{"formula": "K₂CuBAs₂", "sg": "C2/m, #12", "xc": "r2SCAN+rVV10", "V/N [Å³/atom]": 26.9}
{"formula": "RbAg2VS4", "sg": "Ama2", "xc": "r2SCAN+rVV10", "V/N [Å³/atom]": 25.4}
{"formula": "BaPtP", "sg": "P6̄m2, #187", "xc": "r2SCAN+rVV10", "V/N [Å³/atom]": 23.9}
{"formula": "NaBaPb₃", "sg": "I4mm, #107", "xc": "DFT (r2SCAN)", "V/N [Å³/atom]": 35.3}
{"formula": "CdPbBi₂", "sg": "R3̄m, #166", "xc": "r2SCAN+rVV10", "V/N [Å³/atom]": 30.7}
{"formula": "KBiP2Se6", "sg": "Pc", "xc": "r2SCAN+rVV10", "V/N [Å³/atom]": 26.5, "expt.": "KBiP2Se6 (P21): volume = 27.13 Å³/atom (diffraction)"}
{"formula": "Ba2FeTaO6", "sg": "R-3m", "xc": "DFT (r2SCAN)", "V/N [Å³/atom]": 13.4}
{"formula": "HfIr", "sg": "P4/mmm", "xc": "DFT (r2SCAN)", "V/N [Å³/atom]": 17.3}
{"formula": "Zn₂BeH₂F₄", "sg": "C2, #5", "xc": "HSE06+D3", "V/N [Å³/atom]": 12.0}
{"formula": "TlCrSe2", "sg": "R-3m", "xc": "DFT (r2SCAN)", "V/N [Å³/atom]": 23.6}
{"formula": "Ge₂As₂Te₅", "sg": "P3̄m1, #164", "xc": "r2SCAN+rVV10", "V/N [Å³/atom]": 27.3}
{"formula": "Pa3Sb4", "sg": "I-43d", "xc": "DFT (PBEsol)", "V/N [Å³/atom]": 26.2}